Within r2SCAN meta-GGA, SrRh2O6 (P-31m) is found to have a lattice constant a of 5.192 Å, a lattice constant c of 5.341 Å, a density of 5.187 g/cm³ and a mean distance to the nearest neighbour of 2.014 Å. Within MACE-MPA-0 (machine-learned potential), Li4CdN2 (C2/m) ((0001) biaxial strain, ε = +1.2%) is found to have an energy relative to the unstrained cell of 1.231 meV/atom and a mean in-plane stress, positive in tension of 1.402 GPa. Within DFT-LDA, Ti3Nb3Pb2 (R32) (on the lattice of Ti3Nb3Pt2) is found to have a density of states within about 0.2 eV of the Fermi level of 1.458 states/eV per atom. Within rVV10, CCl3F3Si (C2/m) (under an applied pressure of 1.5 GPa) is found to have a volume of 18.3 Å³ per atom. Measurements on CCl3F3Si (C2/m) at ambient pressure find a volume of 21.24 Å³/atom (diffraction). Ni4Co4Si3Ge (Pm) (cell parameters taken from Pt4Co4Si3Ge) was studied in HSE06 hybrid DFT, where its calculated band gap equals 0.00 eV. VP2S6 (R3) was studied in DFT-LDA, where its magnetic moment equals 0.11 μB per atom. C2H2BClF3N (P-1) (under an applied pressure of 1.5 GPa) was studied in rVV10, where its lowest optical phonon at the zone centre (negative if imaginary) equals 52.23 cm⁻¹. infinite-layer YNiO2 (P4/mmm) was studied in r2SCAN meta-GGA (remark: doubtful), where its largest spin moment on one atom equals 0.868 μB. Within optB86b-vdW, ZrAuIn (P-42m) (remark: doubtful: it includes the strain energy of another functional's geometry) is found to have an energy relative to the F-43m order of 237.0 meV/atom. Within PBEsol+DMFT, MnAuPd (I4mm) (remark: not the ground state) is found to have a largest lasting moment of a d shell in the paramagnet of 3.890 μB and a largest instantaneous moment of a d shell of 3.984 μB. Within HSE06 hybrid DFT, UPdBi2 (P4/nmm) is found to have a density of states within about 0.4 eV of the Fermi level of 0.448 states/eV per atom and a largest spin moment on one atom of 2.527 μB. monoclinic InTaO4 ((010) biaxial strain, ε = -1%) was studied in HSE06 hybrid DFT, where its calculated smallest direct gap equals 5.541 eV and its median energy of the optical transitions equals 9.852 eV.